Within HSE06@PBE, MgZnO2 (P-4m2) (-1.5% biaxial strain parallel to (001)) is found to have a theoretical minimum direct energy gap of 3.607 eV. In experiments on MgZnO2 (alloy, P63mc), the band gap is 4.5 eV (film). ScAlN2 (P3m1) (uniaxial ε_[11-20] = -3.6%, ε⊥ = 0) was studied in PBEsol (remark: without LO-TO splitting), where its maximum zone-center phonon frequency (no LO-TO splitting) equals 694 cm-1. Li3Au (Fm-3m) was studied in revPBE, where its density of states within about 0.2 eV of the Fermi energy equals 0.334 states/eV per atom, its mean Fermi speed equals 7.266 10⁵ m/s, its Hill-averaged shear modulus GH equals 11.54 GPa, its Hill Young's modulus EH equals 31.30 GPa, its elastic constant C11 equals 39.61 GPa and its elastic constant C12 equals 34.67 GPa. AgGaSSe (R3m) was studied in optB88-vdW, where its lowest zone-center optical phonon frequency (negative if imaginary) equals 64.70 cm-1. Within PBE, NaLi2Bi3S6 (C2/m) (+1.5% biaxial strain parallel to (010)) (remark: without LO-TO splitting) is found to have a maximum zone-center phonon frequency (no LO-TO splitting) of 250 cm-1. MoAsI (Pnma) was studied in PBE+D3(BJ), where its longest As–neighbour distance in the first coordination sphere equals 2.909 Å. LaAgOS (lanthanum silver oxysulfide) (P3m1) (+0.8% biaxial strain parallel to (0001)) was studied in r2SCAN, where its theoretical minimum direct energy gap equals 0.382 eV. CaMn2F10 (C2) was studied in PBE+U, where its V/N equals 15.2 Å^3/atom. SnGeSi8 (R3m) (+1.5% biaxial strain in the (0001) plane) was studied in PBE, where its V/N equals 22.6 Å^3/atom. Within r2SCAN, LuYGa2O6 (Imm2) (on the lattice of LuYAl2O6) (remark: without LO-TO splitting) is found to have a maximum zone-center phonon frequency (no LO-TO splitting) of 831 cm-1. Li4Cl3Br (R-3m) was studied in PBE, where its theoretical energy band gap equals 5.03 eV. Si3H (P-3m1) (+2% biaxial strain in the (0001) plane) was studied in LDA, where its lowest zone-center optical phonon frequency (negative if imaginary) equals 79.62 cm-1.